cubic LiBeGe in F-43m by DFT-r2SCAN => volume 13.8 Å³/atom
La3TiBi5 in P63/mcm by r2SCAN+rVV10 => volume 29.5 Å³/atom [observed: volume = 29.26 Å³/atom (293 K, diffraction)]
trigonal SrGe2Se3 in P-3m1 by r2SCAN+rVV10 => volume 24.9 Å³/atom
Sb2TeSe2 in R-3m by r2SCAN+rVV10 => volume 28.9 Å³/atom [observed: Sb2TeSe2 (R3m): volume = 28.79 Å³/atom (diffraction)]
orthorhombic gallium oxychloride (GaOCl) in Pca2_1 by r2SCAN+rVV10 => volume 19.5 Å³/atom
hexagonal SrNiSb in P6_3/mmc by DFT-r2SCAN => volume 25.3 Å³/atom
β-lutetium borate by DFT-r2SCAN => volume 11.3 Å³/atom [observed: volume = 11.31 Å³/atom (diffraction)]
monoclinic Hg2BrF3 in Cm by HSE06+D3 => volume 18.8 Å³/atom
tetragonal LiSc2Ir in P4/mmm by DFT-PBEsol => volume 18.9 Å³/atom
orthorhombic magnesium indium selenide (MgIn2Se4) in Imma by r2SCAN+rVV10 => volume 25.4 Å³/atom
monoclinic RbBrClF in P2_1/m by r2SCAN+rVV10 => volume 25.1 Å³/atom
Rb2KTaOS3 in Cm by DFT (LDA) => volume 26.0 Å³/atom